Computed values

G0W0@r2SCAN (with r2SCAN's spin-orbit coupling added) run on tetragonal InBa₂O₃Br (P4/nmm) finished: smallest direct bandgap in single-shot GW (G₀W₀) with spin–orbit effects = 4.34 eV, calculated G0W0+SOC direct–fundamental gap difference = 0.57 eV
r2SCAN, of the electrons alone run on K2ZnSnSe4 (I-42m) finished: refr. index = 2.296, birefringence = 0.345
r2SCAN+rVV10 run on orthorhombic CsGeIBr₂ (P2₁2₁2₁) finished: density = 4.53 g/cm^3, E_hull (compound itself excluded from the hull) = 13 meV per atom, atomisation energy per atom = 2.97 eV atom⁻¹
HSE06 run on BaCl2 (P-62m) finished: calculated E_gap = 5.86 eV
r2SCAN run on hexagonal Pd₂CaSrP₂ (P6̄m2) finished: enthalpy of formation = -1.12 eV atom⁻¹
DD-r2SCANH with spin-orbit coupling run on tetragonal TiThO₄ (I4₁/amd) finished: DD-r²SCANH direct–fundamental gap difference E_g,dir − E_g = 0.16 eV
r2SCAN+rVV10, harmonic run on orthorhombic H₂O (Pca2₁) finished: lowest Γ-point optical phonon frequency (r2SCAN, negative if imaginary) = 123 cm-1, highest zone-centre mode frequency from r²SCAN, neglecting LO–TO splitting = 3534 cm-1, DFT (r2SCAN) frequency of the lowest-lying period-doubling lattice mode (imaginary taken as negative) = 85 cm-1, r2SCAN most negative phonon frequency (0 if no imaginary modes) = 0 cm-1, highest phonon frequency calculated with r2SCAN = 3568 cm-1, centre of gravity of the r²SCAN vibrational density of states = 1276 cm-1 [measured: H2O (I41/amd): highest zone-centre phonon 3477 cm⁻¹ (powder, 100 K, Raman scattering)]
HSE06 run on Ba2MgB2S6 (R-3m) (remark: without LO-TO splitting) finished: highest-frequency Γ mode without LO–TO splitting = 858 cm-1
r2SCAN run on tetragonal GaZr₃ (I4̄) finished: mean atomic volume = 21.4 Å^3/atom
r2SCAN run on rhombohedral BaMgC₂O₆ (R3̄c) finished: calculated E_g (direct) = 4.98 eV
r2SCAN run on TlPb6S7 (P-1) finished: mean atomic volume = 26.6 Å^3/atom
PBEsol run on orthorhombic BiLuBaS₄ (Pnma) finished: enthalpy of formation = -1.55 eV atom⁻¹